Simulation summary

At the DFT (PBEsol) level, monoclinic HgZn₃Te₃Se [Cm] shows a formation energy from the elements of -0.36 eV per atom.
At the MACE-MPA-0 (machine-learned potential) level, monoclinic CdHgZnTe₃ [Cm] shows a formation energy from the elements of -0.39 eV per atom.
According to DFT (PBEsol), LiMoO3 [R-3c] has a formation energy from the elements of -2.14 eV per atom.
According to revPBE, a free-standing 2D crystal of monoclinic HfZrSe₂Te₂ [P2/m] (1L) (remark: doubtful: it includes the strain energy of another functional's geometry) has a formation energy from the elements of -1.10 eV per atom.
At the DFT (PBEsol) level, cubic ScN (remark: doubtful: it includes the strain energy of another functional's geometry) shows a formation energy from the elements of -2.07 eV per atom. When ScN (Fm-3m) is measured, the formation enthalpy is -67.5 kcal/mol.
According to DFT (PBE), rutile MgF2 [P42/mnm] has a formation energy from the elements of -3.55 eV per atom. Experiment gives it a formation enthalpy of -1124 kJ/mol, or -3.883 eV/atom (quoted CODATA key value).
According to r2SCAN+rVV10, monoclinic FeCoO₄ [P2/m] (remark: doubtful: it includes the strain energy of another functional's geometry) has a formation energy from the elements of -1.20 eV per atom.
According to TPSS, a free-standing 2D crystal of Ga₃TeSe₂ (remark: doubtful: it includes the strain energy of another functional's geometry) has a formation energy from the elements of -0.51 eV per atom.